Calculated properties

Task: estimate the PBEsol result for layered perovskite Sr$_2$TiO$_4$.
Answer: volume per atom 13.4 Å³/atom
Experimentally, it has a volume of 13.58 Å³/atom (diffraction).

Q: What does rVV10 give for Heusler Ru$_2$MnGe?
A: The volume per atom is 13.8 Å³/atom.

Task: estimate the BEEF-vdW result for Al (space group Fm-3m).
Answer: volume per atom 16.3 Å³/atom
Experimentally, Al (Fm-3m) has a volume of 16.60 Å³/atom (diffraction).

Task: estimate the PBE+D3 result for Cu$_2$MnAl Heusler alloy.
Answer: volume per atom 12.5 Å³/atom
When Cu2MnAl (Fm-3m) is measured, the volume is 13.17 Å³/atom (diffraction).

Task: estimate the B3LYP result for RuSe2 (space group Pa-3).
Answer: volume per atom 18.5 Å³/atom
Measurements on RuSe2 (Pa-3) find a volume of 17.42 Å³/atom (diffraction).

Q: What does vdW-DF3-opt2 give for orthorhombic Ba3 Gd2 P4 S16 (space group Pbcn)?
A: The volume per atom is 24.5 Å³/atom.
When it is measured, the volume is 24.87 Å³/atom (293 K, diffraction).

Q: What does LDA give for cubic Al1 Nb1 O6 Sr2 (space group Fm$\bar{3}$m)?
A: The volume per atom is 11.4 Å³/atom.

Q: What does rVV10 give for orthorhombic Fe2 Mg1 O4 (space group Imma)?
A: The volume per atom is 10.6 Å³/atom.
When Fe2 Mg1 O4 (P4122) is measured, the volume is 9.98 Å³/atom (diffraction).

Q: What does revPBE give for FeB-type YNi?
A: The volume per atom is 20.8 Å³/atom.
In experiments on it, the volume is 20.34 Å³/atom (diffraction).

Q: What does MS2 give for CuV2S4 (space group Fd-3m)?
A: The volume per atom is 17.2 Å³/atom.

Task: estimate the B3LYP result for hexagonal Ge3 Ti5 (space group P6$_3$/mcm).
Answer: volume per atom 16.3 Å³/atom
When it is measured, the volume is 16.06 Å³/atom (diffraction).

Q: What does rev-vdW-DF2 give for A15 Ti3Ir (space group Pm-3n)?
A: The volume per atom is 15.4 Å³/atom.
In the lab, it shows a volume of 15.71 Å³/atom (diffraction).

Q: What does LDA give for hexagonal MnPtGa (space group P6$_3$/mmc)?
A: The volume per atom is 13.7 Å³/atom.
When MnPtGa (P63/mmc) is measured, the volume is 15.08 Å³/atom (diffraction).

Task: estimate the revTPSS result for tetragonal Fe2 Ge3 (space group P$\bar{4}$c2).
Answer: volume per atom 13.2 Å³/atom

Q: What does r2SCANh give for monoclinic Na2 O7 Ti3 (space group P2$_1$/m)?
A: The volume per atom is 12.0 Å³/atom.
In the lab, it shows a volume of 12.16 Å³/atom (diffraction).

Task: estimate the OFR2 result for ZrNiSn half-Heusler.
Answer: volume per atom 18.8 Å³/atom
In experiments on ZrNiSn (F-43m), the volume is 19.04 Å³/atom (diffraction).

Task: estimate the revPBE+D3 result for rhombohedral LaAlO$_3$ (space group R$\bar{3}$c).
Answer: volume per atom 10.9 Å³/atom
In experiments on it, the volume is 10.85 Å³/atom (diffraction).

Q: What does vdW-DF2 give for tetragonal O2 Sr1 (space group I4/mmm)?
A: The volume per atom is 15.1 Å³/atom.
In experiments on it, the volume is 13.76 Å³/atom (diffraction).

Q: What does AM05 give for Na2Ta4O11 (space group R-3c)?
A: The volume per atom is 12.0 Å³/atom.
Measurements on Na2Ta4O11 (R-3c) find a volume of 11.99 Å³/atom (diffraction).

Q: What does LDA give for hexagonal Ga3 Ge2 O10 Pr3 S3 (space group P$\bar{6}$2c)?
A: The volume per atom is 14.9 Å³/atom.

Q: What does optB86b-vdW give for ilmenite NaBiO$_3$ (space group R$\bar{3}$)?
A: The volume per atom is 14.6 Å³/atom.
Measurements on it find a volume of 14.30 Å³/atom (diffraction).

Q: What does HSEsol give for chalcopyrite AgAlTe$_2$?
A: The volume per atom is 29.8 Å³/atom.
In experiments on it, the volume is 29.31 Å³/atom (diffraction).

Task: estimate the BLYP result for antifluorite Mg$_2$Si.
Answer: volume per atom 22.0 Å³/atom
Experimentally, it has a volume of 21.34 Å³/atom (diffraction).

Q: What does r2SCAN give for CoSb2O6 (space group P42/mnm)?
A: The volume per atom is 11.3 Å³/atom.
As measured, it has a volume of 11.14 Å³/atom (diffraction).